compound	symmetry	case	functional	result	observed
Cu3Au-type InZr3	-	-	isotropic Eliashberg theory in r2SCAN	superconducting transition temperature from isotropic Eliashberg theory 0.5 K	-
rhombohedral CCaN2Nb2	R-3m	-	isotropic Eliashberg theory in r2SCAN	superconducting transition temperature from isotropic Eliashberg theory 0.0 K	-
hexagonal lanthanum disilicide (LaSi2)	P6/mmm	spin-orbit: if heavy	isotropic Eliashberg theory in r2SCAN	superconducting transition temperature from isotropic Eliashberg theory 12.7 K	LaSi2 (C_c): superconducting temperature = 2.3 K
Li2BC	R3m	spin-orbit: if heavy	isotropic Eliashberg theory in r2SCAN	superconducting transition temperature from isotropic Eliashberg theory 0.0 K	-
hexagonal Ba3Ga2Ge4	P-62m	-	isotropic Eliashberg theory in r2SCAN	superconducting transition temperature from isotropic Eliashberg theory 0.9 K	-
cubic Ge3Nb12Rh	Fm-3	spin-orbit: if heavy	isotropic Eliashberg theory in r2SCAN	superconducting transition temperature from isotropic Eliashberg theory 11.5 K	-
V2W	Fd-3m	spin-orbit: if heavy	Eliashberg theory (on r2SCAN's linear response, with PBEsol's spin-orbit correction)	superconducting transition temperature from isotropic Eliashberg theory 0.0 K; superconducting transition temperature from anisotropic Eliashberg theory in r2SCAN, including any correction for spin-orbit coupling 0.0 K; λep 0.34; α²F-weighted log-average phonon energy from r2SCAN, including any correction for SOC 24.0 meV; Sommerfeld coefficient γ (r2SCAN, SOC-corrected where applicable) 4.74 mJ/(mol K²); λ⟨ω²⟩ (r2SCAN, with any SOC correction) 268 meV²	-
BaAlGe	P63/mmc	-	isotropic Eliashberg theory in PBEsol	superconducting transition temperature from isotropic Eliashberg theory 6.3 K	BaAlGe (P-6m2): superconducting temperature = 6.3 K (by magnetic susceptibility, on a pressed powder)
Au2In3	P63/mmc	-	isotropic Eliashberg theory in r2SCAN	superconducting transition temperature from isotropic Eliashberg theory 0.5 K	-
rhombohedral NaSnTe2	R-3m	spin-orbit: if heavy	Eliashberg theory (on r2SCAN's linear response, with PBEsol's spin-orbit correction)	superconducting transition temperature from isotropic Eliashberg theory 1.6 K; superconducting transition temperature from anisotropic Eliashberg theory in r2SCAN, including any correction for spin-orbit coupling 1.9 K; λep 0.63; α²F-weighted log-average phonon energy from r2SCAN, including any correction for SOC 7.5 meV; Sommerfeld coefficient γ (r2SCAN, SOC-corrected where applicable) 6.96 mJ/(mol K²); r2SCAN London penetration depth λL in the clean limit, including any SOC correction 83 nm	-
cubic GaGeNb6	Pm-3	-	isotropic Eliashberg theory in r2SCAN	superconducting transition temperature from isotropic Eliashberg theory 28.9 K	-
hexagonal GeNb2V3	P6_3/mmc	-	isotropic Eliashberg theory in r2SCAN	superconducting transition temperature from isotropic Eliashberg theory 11.4 K	-